Formula; Symmetry; Case; Functional; Remark; Result; lab value
bowieite (Rh2S3); -; -; PET-OMat (a learned potential that was trained on PBE), at its own relaxed structure and not DFT's; -; formation energy -0.47 eV/atom; formation enthalpy = -262.47 kJ/mol, or -0.54406 eV/atom (298 K)
Nb3Br8; R-3m, #166; -; vdW-DF-cx; -; computed least direct gap 0.06 eV; optical gap = 0.37 eV (layer-dimerized low-temperature phase, single crystal, FTIR transmission spectroscopy)
La2ZrS5; Pnma; -; PBEsol; -; volume 21.1 Å³/atom; volume = 21.71 Å³/atom (100 K, diffraction)
lithiophilite (LiMnPO4); -; -; r2SCAN0; in its own antiferromagnetic order; magnetic moment 0.00 μB/atom; -
delta-NaAsSe2; -; -; B3LYP; -; formation energy -0.64 eV/atom; -
perovskite KNiF3; Pm-3m; -; optB86b-vdW; -; bulk modulus 84 GPa; bulk modulus = 83.41 GPa (perovskite, 298 K, isothermal, ultrasonic pulse)
zinc-blende BP; F-43m, #216; -; optB86b-vdW; -; "longitudinal speed of sound 11.3 km/s; transverse speed of sound 7.39 km/s; Debye temperature 1058 K"; Debye temperature = 985 K
chalcopyrite ZnSnAs2; I-42d; on the r2SCAN+rVV10 structure; r2SCAN+rVV10 with independent particles and HSE06's gap; -; electronic permittivity 12.4; electronic permittivity = 13 (in the basal plane)